{"compound": "Ta3Hf2C5", "space_group": "I4/mmm", "method": "LAK", "density of electronic states g(E) within roughly 0.4 eV on either side of the Fermi level [states/eV per atom]": 0.252}
{"compound": "Mg1 O6 Ta2", "space_group": "Amm2, #38", "method": "PBE+U", "volume [Å³/atom]": 17.6, "experiment": "Mg1 O6 Ta2 (P42/mnm): volume = 11.38 Å³/atom (diffraction)"}
{"compound": "Hf1 Sn1 Te8 Zr2", "space_group": "P2/m, #10", "system": "ultrathin sheet, layer count 2", "method": "DFT (PBE)", "work function φ [eV]": 4.96}
{"compound": "MoO3-II", "space_group": "P21/m", "method": "DFT (PBEsol)", "remark": "doubtful", "directionally averaged hole effective mass (harmonic mean) [mₑ]": 1.728}
{"compound": "fluorite-type LaH2 (110)", "system": "slab thickness = 5.9 Å", "method": "DFT-LDA", "density of electronic states g(E) within roughly 0.2 eV on either side of the Fermi level [states/eV per atom]": 0.404}
{"compound": "CoWP", "space_group": "Pnma", "system": "(010) surface, 7.5 Å film", "method": "DFT (PBEsol)", "density of electronic states g(E) within roughly 0.2 eV on either side of the Fermi level [states/eV per atom]": 0.998}
{"compound": "As5 Ga2 In3 (11-20)", "space_group": "R3m, #160", "system": "slab thickness = 8.4 Å", "method": "DFT (PBEsol)", "theoretical energy band gap [eV]": 0.98}
{"compound": "Ga1 O3 Y1", "space_group": "R-3c, #167", "method": "revPBE", "theoretical energy band gap [eV]": 4.22}
{"compound": "Ga1 Te1", "system": "neutral tellurium vacancy in a sheet, 36-atom supercell", "method": "RPBE", "remark": "doubtful", "ionization energy [eV]": 4.86}
{"compound": "PtPdZn2", "space_group": "Cmcm", "system": "(001) surface, 6.1 Å film", "method": "DFT (PBEsol)", "mean nearest-neighbour (NN) spacing [Å]": 2.601, "slab thickness between the outermost nuclei [Å]": 4.156, "minimum interatomic distance [Å]": 2.572}
{"compound": "SiO2", "space_group": "Cc", "system": "(010) surface, 8.7 Å film", "method": "HSE06@PBE", "ionization energy [eV]": 7.92, "experiment": "SiO2 (amorphous): ionisation energy = 9.4 eV"}
{"compound": "α-GeSe", "space_group": "Pnma", "system": "sheet, 3 layers", "method": "DFT-LDA", "ionization energy [eV]": 4.45, "experiment": "GeSe (orthorhombic (GeS-type, Pnma)): ionisation energy = 5.47 eV (photoemission)"}